Calculated properties

the MgHf5N6(010) surface in C2/m, No. 12 (9.5 Å thin film) was studied in r²SCAN, where its γ_surf equals 3.31 J m-2. the Ir3PtAl4(110) surface in P4/mmm, No. 123 (8.2 Å thin film) was studied in r²SCAN, where its mean nearest-neighbour distance equals 2.570 Å, its height difference between the highest and lowest nuclei in the film equals 6.428 Å and its smallest interatomic separation equals 2.529 Å. As measured, GeSe (Pnma) has a band gap of 1.2 eV (optical). Within evGW0@PBEsol, alpha-germanium selenide is found to have a theoretical electronic band gap of 1.14 eV. Within sX-LDA, neutral antisite Ga on the Sc sublattice (Ga_Sc) (site 2 of 2) in Sc3Ga3Al2N8 in P-4, No. 81 (32-atom host supercell) is found to have a theoretical maximum gap around the Fermi energy of 3.783 eV and a theoretical HOMO-LUMO gap of 3.783 eV. Within r²SCAN, Al substituting for Zn (next to 8 Hf, 1 Pt and 5 Zn) in Hf5PtZn4 in P4/mmm (1 in 16) is found to have a mean density of states in a window of roughly ±0.4 eV centred on E_F of 0.544 states/eV per atom. Within DD-r2SCANH, In incorporated on the Ge sublattice (In_Ge) in thortveitite-type scandium pyrogermanate (1 out of 6) (remark: doubtful) is found to have a theoretical maximum gap around the Fermi energy of 4.402 eV. Ga incorporated on the C sublattice (Ga_C) in dolomite-type SrMgC2O6 (1 out of 8) was studied in PBEsol, where its net spin magnetization integrated over the cell equals 1 μ_B and its largest local magnetic moment (spin contribution) equals 0.142 μ_B. Experimentally, Ta3Sn (Pm-3n) has a volume of 18.36 Å³/atom (diffraction). A15 Ta3Sn was studied in PET-MAD-S 1.6 (machine-learned potential), where its atomic volume equals 18.4 Å³ per atom. Within HSE06, Ga3Al2P4Sb in Cm, No. 8 is found to have a theoretical minimum vertical band gap of 1.601 eV. Mn5Si3 in P63/mcm was studied in LDA, where its mean density of states in a window of roughly ±0.4 eV centred on E_F equals 1.179 states/eV per atom. Sr2YTaO6 in P21/c was studied in HSE06, where its smallest interatomic separation equals 1.990 Å. MgLa2IrRh2Ga4 in I212121, No. 24 was studied in OFR2 (remark: doubtful: it includes the strain energy of another functional's geometry), where its formation energy per atom equals -0.69 eV per atom. Within MS-PBEl, a two-dimensional structure of Sn3CuO4 in Amm2, No. 38 (2L) is found to have a mean density of states in a window of roughly ±0.2 eV centred on E_F of 0.166 states/eV per atom. Within HSE06, CoNi4Ag3 in Cmmm, No. 65 (remark: doubtful: it includes the strain energy of another functional's geometry) is found to have a Ni5Ag3–Co5Ag3 mixing energy (Cmmm endmembers as reference) of -16.33 meV atom⁻¹. Within PBEsol+D3(BJ), the antifluorite lithium sulfide(110) surface in Fm-3m, No. 225 (4.0 Å thin film) is found to have an electron affinity of 1.85 eV. Within r²SCAN, NbW2Rh3Al6 in Cmmm, No. 65 is found to have a theoretical electronic band gap of 0.00 eV. The (001) surface of Ti5C4O in Immm (22.8 Å film) was studied in r²SCAN, where its γ_surf equals 3.56 J m-2. Within PET-OMAD-S (machine-learned potential), the YZn3(001) surface in Pnma, No. 62 (5.0 Å thin film) is found to have a γ_surf of 1.18 J m-2. Within HSE12, a two-dimensional structure of TaSn2SSe5 in Cm, No. 8 (1 monolayer) (remark: doubtful) is found to have a work function of 5.30 eV. A neutral Ca monovacancy (V_Ca) in Ca2IrO4 in Cmmm, No. 65 (28-atom simulation cell, with respect to the elemental phases) was studied in SevenNet-0 (machine-learned potential), where its formation energy equals 5.28 eV. A neutral interstitial H atom (H_i) in Ir3Ni7 in C2/m, No. 12 (Ir-rich case, periodic cell with 30 atoms) was studied in PBEsol, where its formation energy equals 0.10 eV. Ag incorporated on the Zn sublattice (Ag_Zn) (site 6 of 6) in zinc oxide (ZnO) in P3m1, No. 156 (Ag doping level: 16.7%) was studied in r²SCAN, where its a-axis length equals 3.235 Å, its c equals 16.34 Å, its ⟨d⟩ from the doped site to its 4 NNs equals 2.194 Å and its atomic volume change ΔΩ/Ω_0 equals 4.517 %. the Ti6GaC(11-20) surface in R-3, No. 148 (7.7 Å thin film) was studied in LDA, where its work function equals 3.43 eV. the ZrNbNO3(100) surface in P21, No. 4 (14.9 Å thin film) was studied in HSE06, where its γ_surf equals 1.25 J m-2.